Calculated properties

RPBE gives FeRhNi2 in #156 a magnetization M of 1.2 Bohr magnetons per atom.
r2SCAN predicts that NbZr2TiO8 in C2/m has a magnetization M of 0.1 Bohr magnetons per atom.
r2SCAN predicts that Li3Mn6O13 in #12 has a magnetization M of 0.9 Bohr magnetons per atom.
PBEsol predicts that Pd3Ni5 in #10 (+2.25% shear, axes [100] and [010]) has a magnetization M of 0.6 Bohr magnetons per atom.
LDA (VWN) predicts that FeNbS2Se2 in P-6m2 has a magnetization M of 0.3 Bohr magnetons per atom.
PBEsol gives Co3Mn2S2 in #166 (-1.5% biaxial strain parallel to (0001)) a magnetization M of 1.0 Bohr magnetons per atom.
Experimentally, LuFe2 (Fd-3m) has a saturation moment per atom of 0.99 μB (4.2 K, saturation magnetization). PBE gives C15 LuFe2 in Fd-3m (spins ferromagnetic) a magnetization M of 1.0 Bohr magnetons per atom.
PBE gives FeCoB2 in #11 (uniaxial [001] strain of +3%) a magnetization M of 0.3 Bohr magnetons per atom.
PBE predicts that Li3CuF6 in #148 has a magnetization M of 0.2 Bohr magnetons per atom.
PBE gives VMoS4 in #187 (lattice parameters set to TaMoS4 values) a magnetization M of 0.1 Bohr magnetons per atom.
r2SCAN gives CoNi3W8 in Pm-3m a magnetization M of 0.2 Bohr magnetons per atom.
r2SCAN gives Lu2IrNi in #225 (lattice parameters set to Dy2IrNi values) a magnetization M of 0.0 Bohr magnetons per atom.
WC predicts that cubic elpasolite Rb2KCrF6 has a magnetization M of 0.3 Bohr magnetons per atom.
AM05 gives NiAg in R-3m (at 1.5 GPa) a magnetization M of 0.1 Bohr magnetons per atom.
PBE predicts that PtCoPd6 in #166 has a magnetization M of 0.4 Bohr magnetons per atom.
r2SCAN gives full-Heusler MnRu2Ge (remark: not the ground state) a magnetization M of 0.8 Bohr magnetons per atom.